1. rhombohedral CaRu$_{2}$HfO$_{6}$ (R32, #155): PBEsol (remark: doubtful: it includes the strain energy of another functional's geometry) energy of formation -1.91 eV/atom
2. trigonal In$_{2}$Ga$_{2}$SSe$_{3}$ (P3m1, #156), (0001) plane strained biaxially by +1%: PBE+D3(BJ) volume 26.3 Å³/atom
3. tetragonal TlGaSb$_{2}$ (P4/mmm, #123), using the TlGaBi$_{2}$ cell parameters: PBEsol mean distance to the nearest neighbour 3.164 Å, mean distance from the Sb site to its 13 nearest neighbours 3.398 Å
4. monoclinic CdCrMnO$_{4}$ (C2/c, #15): PET-OMat-S (machine-learned potential) lowest optical phonon at the zone centre (negative if imaginary) 117.4 cm⁻¹
5. Fe3Co2Pt (P-3m1): SevenNet-0 (machine-learned potential) energy of formation -0.11 eV/atom
6. orthorhombic Li$_{2}$Cu$_{2}$NCl (Immm, #71), +1.5% (010) biaxial strain, out-of-plane dimension fixed: SevenNet-l3i5 (machine-learned potential) energy relative to the unstrained cell 1.868 meV/atom, mean in-plane stress, positive in tension 1.210 GPa
7. Na2CaZrO4 (P1): PBEsol density 3.876 g/cm³, mean distance to the nearest neighbour 2.185 Å, lattice constant a 6.570 Å, lattice constant b 7.451 Å, lattice constant c 7.452 Å
8. NbW3S8 (P-6m2): PBE+D3(BJ) lattice constant a 3.188 Å, lattice constant c 24.08 Å, density 7.058 g/cm³, mean distance to the nearest neighbour 2.421 Å, shortest distance from Nb to its first shell of neighbours 2.442 Å, longest distance from Nb to its first shell of neighbours 2.442 Å
9. zinc-blende AlAs (F-43m), -3% biaxial strain in the (001) plane: CHGNet 0.3.0+D3(BJ) (machine-learned potential) volume 22.4 Å³/atom; vs lab value: unstrained AlAs (F-43m): volume = 22.67 Å³/atom (diffraction)
10. B1 RbF: MACE-MPA-0 (machine-learned potential) volume 23.4 Å³/atom; vs lab value: volume = 22.43 Å³/atom (diffraction)
11. tetragonal Sr$_{2}$ZrSnO$_{6}$ (P4/m, #83), (110) plane strained biaxially by -0.5%: rigid-ion Morse (force field) volume 13.7 Å³/atom
12. rhombohedral PbZnTe$_{2}$ (R3m, #160): PBE volume 37.9 Å³/atom
13. zinc-blende SiGe, (001) plane strained biaxially by -0.5%: PBEsol energy relative to the unstrained cell 0.518 meV/atom, mean in-plane stress, positive in tension -0.735 GPa
14. magnesite (MgCO$_{3}$): PBE lowest optical phonon at the zone centre (negative if imaginary) 202.5 cm⁻¹, mean electronic relative permittivity 2.740, long-wavelength refractive index (mean over directions) 1.655, birefringence (extraordinary less ordinary index) -0.194; vs lab value: refractive index = 1.65 (magnesite, orientation-averaged, visible, relative to air), size of the birefringence = 0.191 (magnesite, at 589 nm, uniaxial negative)
15. rhombohedral In$_{2}$CTe (R3m, #160), (0001) plane strained biaxially by -2%: PBEsol+D3(BJ) density of states within about 0.2 eV of the Fermi level 0.038 states/eV per atom
16. NaLaS2 (R-3m): MACE-MPA-0 (machine-learned potential) energy of formation -1.87 eV/atom